{"formula": "tetragonal As2CaCoPd", "sg": "I-4m2", "xc": "PBE", "formation energy [eV atom⁻¹]": -0.59}
{"formula": "monoclinic TaW6", "sg": "C2/m", "case": "(001)-plane biaxial strain: -3.6%", "xc": "GFN1-xTB (tight binding)", "total energy per atom referenced to zero strain [meV/atom]": 72.77, "mean in-plane stress (negative in compression) [GPa]": -19.46}
{"formula": "orthorhombic C2N2TaW3", "sg": "Pmm2", "case": "(001)-plane biaxial strain: +1%", "xc": "MACE-MPA-0 (machine-learned potential)", "total energy per atom referenced to zero strain [meV/atom]": 4.202, "mean in-plane stress (negative in compression) [GPa]": 6.429}
{"formula": "BaSrHgAs2", "sg": "P3m1", "case": "+4.5% uniaxial strain along [1-100], other dimensions held", "xc": "PBEsol", "total energy per atom referenced to zero strain [meV/atom]": 11.91, "uniaxial stress σ (positive in tension) [GPa]": 2.755}
{"formula": "Zr2Ta3C2N3", "sg": "I4mm", "xc": "MACE-MPA-0 (machine-learned potential)", "elastic tensor component C44 [GPa]": 59.54, "VRH Poisson's ratio": 0.340, "longitudinal acoustic velocity (polycrystalline average) [km s⁻¹]": 6.356, "speed of sound (shear waves, polycrystal) [km s⁻¹]": 3.129, "Debye temperature from elastic constants [K]": 462.8}
{"formula": "tetragonal ordered Ge0.25Si0.75", "sg": "P-4m2", "case": "(001)-plane biaxial strain: -4.5%", "xc": "r²SCAN", "theoretical energy band gap [eV]": 0.00}
{"formula": "tetragonal CNbSiTi", "sg": "P4/mmm", "xc": "MACE-MPA-0 (machine-learned potential)", "remark": "without LO-TO splitting", "ω_max(Γ) [cm-1]": 440}
{"formula": "trigonal Ga2InN3", "sg": "P3m1", "xc": "GFN1-xTB (tight binding)", "mean atomic volume [Å3/atom]": 14.2}
{"formula": "tetragonal Al2CoMn", "sg": "P4/mmm", "xc": "PBE", "D_calc [g/cm^3]": 5.641, "⟨dNN⟩ [Å]": 2.496, "cell parameter a [Å]": 2.815, "unit-cell edge length c [Å]": 6.233, "⟨d⟩ from the Co site to its 12 NNs [Å]": 2.580}
{"formula": "orthorhombic Ga3InP3Sb", "sg": "Pmm2", "case": "under uniaxial strain of +2.4% in the [100] direction, other dimensions fixed", "xc": "GFN1-xTB (tight binding)", "total energy per atom referenced to zero strain [meV/atom]": 4.711, "uniaxial stress σ (positive in tension) [GPa]": 2.528}
{"formula": "rhombohedral AlBi2O6Ru", "sg": "R-3", "xc": "MACE-MPA-0 (machine-learned potential)", "modulus of rigidity (Hill average) [GPa]": 46.90, "Hill-averaged Young's modulus [GPa]": 123.6, "VRH Poisson's ratio": 0.318, "longitudinal acoustic velocity (polycrystalline average) [km s⁻¹]": 4.461, "speed of sound (shear waves, polycrystal) [km s⁻¹]": 2.304, "Debye temperature from elastic constants [K]": 334.8}
{"formula": "monoclinic Mo4SSe3Te4", "sg": "Pm", "case": "under uniaxial strain of -2.4% in the [010] direction, other dimensions fixed", "xc": "r2SCAN+rVV10", "⟨dNN⟩ [Å]": 2.559, "shortest Se nearest-neighbour distance [Å]": 2.529, "d_max from Se to its first coordination shell [Å]": 2.564}
{"formula": "monoclinic Ag6AuIn4Ni", "sg": "Cm", "xc": "r²SCAN", "remark": "doubtful: it includes the strain energy of another functional's geometry", "formation energy [eV atom⁻¹]": -0.03}
{"formula": "Ga4Se3S", "sg": "P3m1", "case": "-1% uniaxial strain along [1-100]", "xc": "PBEsol+D3(BJ)", "theoretical energy band gap [eV]": 0.94}
{"formula": "Si3C2Ge", "sg": "Cm", "case": "-2.4% biaxial strain in the (001) plane, other dimensions held", "xc": "PBEsol", "remark": "doubtful", "total energy per atom referenced to zero strain [meV/atom]": 17.43}
{"formula": "tetragonal BiNa2SbSc", "sg": "P4/nmm", "xc": "PBEsol", "cell parameter a [Å]": 4.231, "unit-cell edge length c [Å]": 16.94, "D_calc [g/cm^3]": 4.617, "⟨dNN⟩ [Å]": 3.040, "shortest Bi nearest-neighbour distance [Å]": 3.002, "d_max from Bi to its first coordination shell [Å]": 3.487}
{"formula": "monoclinic GeN8Si3Sn2", "sg": "Pm", "case": "(001) in-plane biaxial strain of -3%, no out-of-plane cell relaxation", "xc": "PBEsol", "total energy per atom referenced to zero strain [meV/atom]": 30.02, "mean in-plane stress (negative in compression) [GPa]": -13.13}
{"formula": "monoclinic AlGa2InO6", "sg": "Cm", "case": "-1% strain applied along the [001] axis", "xc": "LDA", "theoretical energy band gap [eV]": 1.88}
{"formula": "hexagonal AlNSn2", "sg": "P6_3/mmc", "xc": "WC", "remark": "doubtful: the k-mesh, or the interpolation on it, may be too coarse", "density of states N(E) averaged over approximately EF ± 0.2 eV [states/eV per atom]": 0.425}
{"formula": "monoclinic ordered Si0.25Ge0.75S2", "sg": "C2", "xc": "HSE06@PBE", "theoretical minimum direct band gap [eV]": 3.055}
{"formula": "Sc2GaAlN4", "sg": "P3m1", "case": "-2% biaxial strain in the (0001) plane", "xc": "PET-OMAD-S+D3(BJ) (machine-learned potential)", "mean atomic volume [Å3/atom]": 12.0}
{"formula": "Ag2Se", "sg": "Cmce", "xc": "WC", "remark": "doubtful: it includes the strain energy of another functional's geometry", "ΔE relative to Cmcm [meV/atom]": 5.16}
{"formula": "rhombohedral CoMnNb2Sb2", "sg": "R3m", "case": "+1.5% strain applied along the [11-20] axis", "xc": "SevenNet-0 (machine-learned potential)", "mean atomic volume [Å3/atom]": 17.9}
{"formula": "wurtzite mercury selenide", "xc": "r²SCAN", "D_calc [g/cm^3]": 7.807, "⟨dNN⟩ [Å]": 2.681, "cell parameter a [Å]": 4.378, "unit-cell edge length c [Å]": 7.164, "⟨d⟩ from the Hg site to its 4 NNs [Å]": 2.683, "experimental value": "HgSe (tiemannite, F-43m): density 8.266 g/cm³"}
{"formula": "RuWO5", "sg": "I4mm", "case": "+2.25% shear strain between [100] and [001]", "xc": "r²SCAN", "density of states N(E) averaged over approximately EF ± 0.2 eV [states/eV per atom]": 0.359, "near-EF spin polarization [%]": -41.17, "maximum local spin moment [μB]": 0.747}
{"formula": "monoclinic NaMnO2 (sodium manganese dioxide)", "sg": "P2/c", "case": "(010) in-plane biaxial strain of -2.4%, no out-of-plane cell relaxation", "xc": "PBEsol", "remark": "doubtful", "harmonic mean of the directional hole effective masses [mₑ]": 0.801}
{"formula": "Na3As-type potassium arsenide", "sg": "P6_3/mmc", "xc": "PBE", "mean atomic volume [Å3/atom]": 38.7, "experimental value": "volume 36.99 Å³/atom (diffraction)"}
{"formula": "trigonal CrHfN3Ti", "sg": "P3m1", "xc": "PBE", "density of states N(E) averaged over approximately EF ± 0.4 eV [states/eV per atom]": 0.307, "maximum local spin moment [μB]": 2.359}
{"formula": "tetragonal AlFPbS2", "sg": "P4/mmm", "xc": "PBEsol", "cell parameter a [Å]": 4.786, "unit-cell edge length c [Å]": 3.752, "D_calc [g/cm^3]": 6.130, "⟨dNN⟩ [Å]": 2.316}
{"formula": "Zr2SSeTe2", "sg": "P3m1", "case": "+2% uniaxial strain along [1-100], other dimensions held", "xc": "optB88-vdW", "remark": "doubtful", "density of states N(E) averaged over approximately EF ± 0.2 eV [states/eV per atom]": 0.159}
{"formula": "filled skutterudite Fe4LaP12", "xc": "PBE", "maximum local spin moment [μB]": 0.000}
{"formula": "rhombohedral Ni2O6TiV", "sg": "R3", "xc": "r²SCAN", "maximum local spin moment [μB]": 1.650}